Calculations on BCsNa2P2 (I4/mmm, tetragonal) with r²SCAN+rVV10 yield a volume of 26.7 Å³ per atom.

With r2SCAN, we obtain for PbThO3 (P4/nmm) a volume of 17.3 Å³ per atom.

With r2SCAN, we obtain for TaCo2B4 (Immm) a volume of 8.3 Å³ per atom.

With r2SCAN, we obtain for F6LiNaSr2 (P2_1/c, monoclinic) a volume of 13.2 Å³ per atom.

Calculations on ClCrSe (P3m1, trigonal) with r2SCAN yield a volume of 22.8 Å³ per atom.

Calculations on Ca2NiZn6 (R-3m, rhombohedral) with PBE yield a volume of 17.9 Å³ per atom.

With PBE, we obtain for GaGeTe (R-3m) a volume of 30.7 Å³ per atom.

With PBE, we obtain for VWZr (P3m1, trigonal) a volume of 17.7 Å³ per atom.

Calculations on HfNO2Y (Pna2_1, orthorhombic) with r2SCAN yield a volume of 12.8 Å³ per atom.

Calculations on FeTe (iron telluride) (C2/m, monoclinic) with r²SCAN+rVV10 yield a volume of 25.6 Å³ per atom. Measurements on FeTe (P63/mmc) find a volume of 17.67 Å³/atom (diffraction).

With r²SCAN+rVV10, we obtain for BaF4Pd (Cmc2_1, orthorhombic) a volume of 15.9 Å³ per atom.

Calculations on BrCs2I3Mg (Immm, orthorhombic) with r²SCAN+rVV10 yield a volume of 42.0 Å³ per atom.

With r²SCAN+D4, we obtain for S2O3Cl4 (P1) a volume of 21.4 Å³ per atom.

Calculations on Cl2LuO2Y (Pmmn, orthorhombic) with r2SCAN yield a volume of 19.3 Å³ per atom.

With r2SCAN, we obtain for InPb3Zr5 (P6_3/mcm, hexagonal) a volume of 22.9 Å³ per atom.

With r²SCAN+rVV10, we obtain for CaBiO2Cl (Amm2) a volume of 19.5 Å³ per atom.

With r²SCAN+rVV10, we obtain for BaNaP (F-43m, cubic) a volume of 32.4 Å³ per atom. In experiments on BaNaP (P-62m), the volume is 28.37 Å³/atom (diffraction).

With r²SCAN+rVV10, we obtain for MnPdGa (P63/mmc) a volume of 14.7 Å³ per atom.

With r2SCAN, we obtain for LiN2Sr (Amm2, orthorhombic) a volume of 13.2 Å³ per atom.

With r2SCAN, we obtain for Cr2LiMnO6 (R3, rhombohedral) a volume of 9.2 Å³ per atom.

With r2SCAN, we obtain for NbVNi2B2 (Pmn21) a volume of 10.2 Å³ per atom.

With r²SCAN+rVV10, we obtain for inverse spinel copper ferrite (Imma, orthorhombic) a volume of 10.4 Å³ per atom.

Calculations on CsIO3 (cesium iodate) (R3m, rhombohedral) with r²SCAN+rVV10 yield a volume of 19.7 Å³ per atom. As measured, CsIO3 (R3m) has a volume of 20.37 Å³/atom (296 K, diffraction).

Calculations on AlCl7PRb (R3, rhombohedral) with PBE yield a volume of 39.3 Å³ per atom.